Compound & Symmetry & measured & Functional & Result \\
\hline
RbGaH$_{2}$ & Pnma & - & HSE06 hybrid DFT & theoretical direct gap E$_{g}$^dir 1.92 eV \\
CsGaCl$_{4}$ & I4$_{1}$/a & - & optB86b-vdW & volumetric mass density 2.87 g/cm^3; energy relative to the most stable decomposition products 29 meV/atom \\
BaTiSe$_{3}$ & Pnma & BaTiSe3 (P31c): band gap 0.2 eV (lowest absorption edge in polarised infrared transmission) & r2SCAN meta-GGA & theoretical E$_{g}$ 0.19 eV \\
RhSbTe & Pca21 & - & r2SCAN meta-GGA & volume 22.4 Å3/atom \\
LuAuSi & P-6m2 & - & r2SCAN meta-GGA & shear modulus of elasticity 45 GPa; elastic modulus (E) 116 GPa \\
LiBeAs & R3m & - & HSE06 hybrid DFT & theoretical E$_{g}$ 1.63 eV \\
Cs2SrCaBr6 & Fm-3m & - & r2SCAN meta-GGA & high-frequency dielectric constant ε$_{∞}$ (r2SCAN) 2.80 \\
LuCrO$_{3}$ & R$\bar{3}$ & - & r²SCAN+U & magnetization M 0.00 μB per atom \\
HgHCl & P4/nmm & - & r²SCAN+D4 & volume 23.5 Å3/atom \\
MnFeO$_{3}$ & C2 & - & PBE+U & formation energy -1.75 eV per atom \\
SrCaSiO$_{4}$ & P2$_{1}$/c & SrCaSiO4 (Pna21): volume 13.21 Å³/atom (diffraction) & r2SCAN meta-GGA & volume 13.0 Å3/atom \\
Li$_{5}$Mn$_{2}$P$_{4}$ & I$\bar{4}$ & - & r2SCAN meta-GGA & formation energy -0.60 eV per atom \\